Crystal; Symmetry; Method; Remark; Result; measured
Ca2Si; P4/n; r2SCAN+rVV10; -; B_0 36 GPa; -
Mg2SnGeP4; I-4; DFT (r2SCAN); -; formation enthalpy -0.4 eV per atom; -
Co2Sc2Se5; No. 166; r2SCAN+rVV10; -; formation enthalpy -1.1 eV per atom; -
Cu6InP3; No. 160; r2SCAN+rVV10; -; computed band gap 0.0 eV; -
CuMgCoO3; Cm; r2SCAN+U; -; computed band gap 1.0 eV; -
CoGaAl2; No. 12; DFT (r2SCAN); -; formation enthalpy -0.3 eV per atom; -
Ga3AlN4; I-42m; hybrid DFT (HSE06); -; "computed minimum direct band gap 3.63 eV; mass per unit volume 5.45 g/cm3; E_compound − E_competing phases 14 meV/atom"; Ga3AlN4 (alloy, P63mc): band gap = 3.95 eV (film, 106 nm, 300 K, spectroscopic ellipsometry)
Sc2InGa; No. 225; DFT (r2SCAN); -; mean atomic volume 21 Å3/atom; -
YFeO3; No. 160; hybrid DFT (HSE06); -; computed minimum direct band gap 3.14 eV; YFeO3 (Pnma): band gap = 2.6 eV
NiSi9; R-3m; DFT (r2SCAN); -; magnetic moment per atom 0.0 μB per atom; -
Ti9Co8Sn3C6; P4/mmm; DFT (r2SCAN); the magnetic order is undecided; magnetic moment per atom 0.0 μB per atom; -
Cu3O4; No. 225; DFT (r2SCAN); -; "mass per unit volume 4.83 g/cm3; E_compound − E_competing phases 179 meV/atom; atomisation energy per atom 3.78 eV per atom; electronic density of states at the Fermi level N(E_F) 0.30 per eV per atom"; -